First-principles data

Crystal  Symmetry  System  Theory  Remark  Result  observed
intermetallic V<sub>10</sub>FeCo  I4/mmm  -  SevenNet-0 (machine-learned potential)  -  elastic constant C11 204.8 GPa; elastic constant C12 183.7 GPa; elastic constant C13 149.3 GPa; elastic constant C33 251.3 GPa; elastic constant C44 -59.13 GPa  -
Mo3Ru3Co2  Pmm2  -  MACE-MPA-0 (machine-learned potential)  without LO-TO splitting  highest zone-center phonon frequency 191 cm-1  -
intermetallic FePd  R-3m  -  vdW-DF-cx  -  net magnetic moment 1.55 μB/atom  Fe0.5Pd0.5 (alloy, Fm-3m): saturation moment per atom 1.586 μB
PdPtSn2S6  Cm  -  rev-vdW-DF2  -  mean electron effective mass 0.42 m_e  -
D019 WCo<sub>3</sub>  -  +1.6% biaxial strain parallel to (10-10), zero out-of-plane strain  DFT-PBEsol  doubtful  energy relative to the unstrained cell 12.15 meV/atom  -
Mo3CAs  Cmcm  +0.5% biaxial strain in the (001) plane  DFT-r2SCAN  -  longest distance from Mo to its first shell of neighbours 2.130 Å; strain normal to the (001) plane -0.397 %  -
intermetallic Ni<sub>2</sub>CuTi<sub>5</sub>  Imm2  same cell size and shape as Ni<sub>2</sub>CuAl<sub>5</sub>  DFT-r2SCAN  -  density of states within about 0.2 eV of the Fermi level 1.206 states/eV per atom  -
intermetallic MoCo<sub>2</sub>Al  Fm-3m  moments alternating up-down-up-down  MS0  -  largest spin moment on one atom 1.404 μB; energy relative to the parallel start 96.97 meV per Co atom  -